DFT results

## Cs3AgTe2 (R-3c)
r2SCAN+rVV10 results
magnetic moment per atom: 0.00 μ_B/atom

## sphalerite-type cadmium telluride
r2SCAN results
ε∞ (r2SCAN): 7.46
observed: electronic permittivity 7.21

## CsPaSe₃ (Pm3̄m)
r2SCAN results
magnetic moment per atom: 0.00 μ_B/atom

## LiClO4 (Pnma)
HSE06 results
calculated energy band gap: 8.42 eV

## tetragonal lanthanum dicarbide (I4/mmm)
r2SCAN results
shear modulus G: 39 GPa
Young's modulus: 102 GPa

## Fe₃Sb₂O₁₀ (C2)
r2SCAN+U results
density: 5.85 g/cc
E_hull (compound itself excluded from the hull): 107 meV atom⁻¹

## LiMgVF7 (C2), element: Li
r2SCAN+U results
average lithium binding energy Eb: 5.29 eV/atom
mean deinsertion voltage from the starting composition to the Li-free host: 5.29 V
(V_filled − V_empty)/V_empty for Li insertion: -3.0 %
energy above competing phases after complete Li removal: 66 meV atom⁻¹
mean Li extraction potential from full to zero Li content: 5.29 V

## FrTaCl₆ (P6₃mc)
HSEsol results
volume: 35.7 Å³ per atom

## Sr₅Mn₅O₁₃ (P4/m)
r2SCAN+U results
density: 5.38 g/cc

## CsFeCr₂O₈ (C2/m)
r2SCAN+U results
largest site-resolved magnetic moment: 3.99 Bohr magnetons
spontaneous magnetization: 0.00 T
energetic preference for ferromagnetism over the lowest-lying alternative ordering: -6 meV per magnetic atom

## Ba₃MnS₅ (P6₃/m)
r2SCAN results
largest site-resolved magnetic moment: 4.36 Bohr magnetons
spontaneous magnetization: 0.00 T
energetic preference for ferromagnetism over the lowest-lying alternative ordering: -70 meV per magnetic atom

## Li₃Nd₂ErSe₂S₄ (P3̄m1), (0001) surface, alternate slab termination
r2SCAN results
remark: may be polar
surface energy: 1.02 J m⁻²

## K₂FeO₃ (Cmcm)
r2SCAN+U results
density: 2.81 g/cc

## KAuS₂ (Cmcm)
r2SCAN results
volume: 31.1 Å³ per atom

## CsK₂CoO₂ (I4/mmm)
r2SCAN results
volume: 22.5 Å³ per atom

## U₃CS (Cm)
r2SCAN results
largest site-resolved magnetic moment: 1.80 Bohr magnetons
spontaneous magnetization: 0.00 T
magnitude of the spin polarisation P at the Fermi energy: 0.0 %
energetic preference for ferromagnetism over the lowest-lying alternative ordering: -4.5 meV per magnetic atom

## CaLa3Ni4O12 (Im-3)
r2SCAN results
heat of formation: -2.31 eV/atom

## ruthenium diboride (Pmmn)
PBE results
heat of formation: -0.29 eV/atom

## MnCl2F (C2/c)
r2SCAN+U+rVV10 results
magnetic moment per atom: 0.00 μ_B/atom

## CuMgScS₃ (R3m)
HSE06 results
heat of formation: -1.49 eV/atom

## Bi₂MnGaO₆ (Cm)
r2SCAN+U+rVV10 results
remark: the magnetic order is undecided
largest site-resolved magnetic moment: 3.31 Bohr magnetons
spontaneous magnetization: 0.36 T
energetic preference for ferromagnetism over the lowest-lying alternative ordering: 0.0 meV per magnetic atom

## NaAlF4 (Cmcm)
PBE results
K0: 65 GPa

## calcium metaborate (C2/c)
PBE0 results
Eg^PBE0: 7.93 eV

## GeAs₂Te₄ (R3̄m)
HSE06 results
calculated minimum direct energy gap: 0.59 eV

## strontium tungstate (Cmcm)
r2SCAN results
heat of formation: -2.81 eV/atom
observed: SrWO4 (I41/a): formation enthalpy -1639 kJ/mol (298 K, Barin's thermochemical tables)

## Gd₃Sc₂Sn₃ (P6₃/mcm)
r2SCAN results
largest site-resolved magnetic moment: 7.28 Bohr magnetons
spontaneous magnetization: 1.29 T
magnitude of the spin polarisation P at the Fermi energy: 58 %
energetic preference for ferromagnetism over the lowest-lying alternative ordering: 17 meV per magnetic atom

## TiIrAl (Pnma)
PBE results
volume: 15.8 Å³ per atom

## TlAuS (Pnma)
r2SCAN+rVV10 results
density: 10.11 g/cc
E_hull (compound itself excluded from the hull): 122 meV atom⁻¹
cohesive energy: 3.27 eV/atom

## MgNb₂N₄ (I4₁md)
r2SCAN results
volume: 12.4 Å³ per atom

## Na₂PdAs₂ (Cmcm)
HSE06 results
calculated energy band gap: 0.81 eV

## GdRuSiH (P4/nmm)
r2SCAN results
density: 7.83 g/cc
E_hull (compound itself excluded from the hull): 44 meV atom⁻¹
cohesive energy: 5.15 eV/atom
total density of states (TDOS) at EF: 0.36 per eV per atom

## copper hydroxyfluoride (P2₁/c)
r2SCAN results
volume: 9.0 Å³ per atom
observed: volume 9.87 Å³/atom (diffraction)